DFT results

AlTa3(PO4)6 (space group R3, #146) by r²SCAN → energy above the ground-state hull 0.0 meV/atom, cohesion energy 6.15 eV/atom, ρ_calc 4.03 g/cm^3, formation energy E_f calculated with spin–orbit coupling (SOC) -2.737 eV/atom
Ta2NbPd (space group P4/mmm, #123) by r²SCAN → formation energy from the elements -0.12 eV/atom
NbRh4Pt4 (space group I4/mmm) by r²SCAN → C_abs/V of a small sphere in water (400–700 nm) 7.9 μm²/μm³, C_abs/V of a small sphere in water (700–1350 nm) 2.9 μm²/μm³
FeSeS (space group Pmn21, #31) by HSE06 → calculated E_g 1.77 eV
Y5O4F7 (space group C2, #5) by HSE06 → calculated E_g^dir 7.06 eV, calculated E_gap with SO coupling 7.00 eV
EuAmZrTiO6 (space group F-43m) by r2SCAN+U → plasma frequency 0.52 eV, rms band velocity at the Fermi level 1.26 ×10⁵ m/s, product of electrical resistivity ρ and carrier mean free path λ 306 ×10⁻¹⁶ Ω m², transport spin polarization P_t 100 %
KLaGeS4 (space group P21, #4) by HSE06 → calculated E_g 3.34 eV [experimental value: band gap 3.34 eV]
Cs2Co2PtSe4 (space group Fmmm, #69) by r2SCAN+rVV10 → conduction-band effective mass 1.60 m0
CsHTe (space group Amm2, #38) by r2SCAN+rVV10 → per-atom electron population of the occupied Cs(5p) states 6.0, centre of gravity of the occupied Cs 5p states with respect to the top of the valence band -8.70 eV, per-atom electron population of the occupied H(1s) states 1.0, centre of gravity of the occupied H 1s states with respect to the top of the valence band -7.38 eV, per-atom electron population of the occupied Te(5s) states 1.8, centre of gravity of the occupied Te 5s states with respect to the top of the valence band -10.13 eV
LiV(PO4)F (space group P-1) by r2SCAN+U → electron DOS effective mass 18 m0, effective density of states in the conduction band at 300 K 2e+21 per cm³, energy separation to the next conduction band of the same spin 0.00 eV, hole DOS effective mass 25 m0, N_v at 300 K 3.1e+21 per cm³, energy offset ΔE to the next same-spin valence band 0.13 eV
Ni2CrSe6 (space group C2/m, #12) by r2SCAN+rVV10 → C46 -2.6 GPa
Na2CaPaS4 (space group P2/m, #10) by r2SCAN shifted to the HSE06 gap → zero-frequency electronic refractive index 2.12, electronic part of the relative permittivity (ε_el) 4.48, refractive index at 589 nm 2.23, static electronic birefringence 0.122, 589 nm birefringence 0.184, direct-transition absorption onset at α = 1 × 10⁴ cm⁻¹ 2.33 eV